First-principles data

crystal  symmetry  system  method  remark  result  measured
monoclinic Li₂CoSnO₄  P2/m  -  HISS  -  theoretical bandgap 4.60 eV  -
tetragonal Cu₅InP  P4/mmm  -  HSE  -  density of states N(E) averaged over approximately E_F ± 0.2 eV 0.221 states/eV per atom  -
tetragonal Hf₂TiRh  P4/mmm  -  r²SCAN  -  calculated density 11.52 g/cm³; average nearest-neighbour interatomic distance 2.846 angstrom; a 3.257 angstrom; c lattice constant 6.904 angstrom; mean bond length between the Ti site and its 8 nearest neighbours 2.945 angstrom  -
Ga3AlN3As  P3m1  -  r²SCAN  without LO-TO splitting  highest phonon wavenumber at q = 0 (without LO–TO splitting) 649 cm^-1  -
tetragonal Cs₂PtF₄Cl₂  I4/mmm  -  r²SCAN  without LO-TO splitting  highest phonon wavenumber at q = 0 (without LO–TO splitting) 561 cm^-1  -
orthorhombic zinc germanium nitride  Pna2₁  -  GGA-PBEsol  -  theoretical smallest direct gap 1.814 eV  band gap = 3.4 eV (beta-NaFeO2-type orthorhombic, powder, UV-vis diffuse reflectance)
triclinic Hg₂SiSe₃S  P1  -  r²SCAN  -  volume per atom 25.8 Å^3/atom  -
SnGe4  Imma  -1.2% biaxial strain in the (100) plane  r²SCAN  -  a 4.169 angstrom; b lattice parameter 4.095 angstrom; c lattice constant 29.00 angstrom; calculated density 5.490 g/cm³; average nearest-neighbour interatomic distance 2.497 angstrom; minimum distance from Sn to its nearest neighbors 2.594 angstrom  -